Q: What does PBE+D3(BJ) give for Hf₃TiS₈ (space group P2/m, no. 10) (+0.75% (001) biaxial strain)?
A: The volume per atom is 20.9 Å3/atom.

Task: estimate the DFT-r2SCAN result for Zn₄GeSiO₈ (space group I4̄, no. 82) (-1% axial strain in the [110] direction).
Answer: total energy per atom referenced to zero strain 0.404 meV atom⁻¹ and uniaxial normal stress (compression negative) -1.111 GPa

Task: estimate the DFT-PBEsol result for HfZrO4 (space group Pc).
Answer: a-axis lattice constant 5.047 angstrom, b 5.026 angstrom, c 5.231 angstrom, theoretical density 8.351 g cm⁻³, mean NN distance 2.060 angstrom and ∠(a, c) of the conventional cell 90.19 deg

Measurements on unstrained HInO2 (Pmn21) find a volume of 9.80 Å³/atom (diffraction).
Task: estimate the PET-OMat-S (machine-learned potential) result for HInO₂ (space group Pmn2₁, no. 31) (+1.5% axial strain in the [001] direction).
Answer: volume per atom 10.5 Å3/atom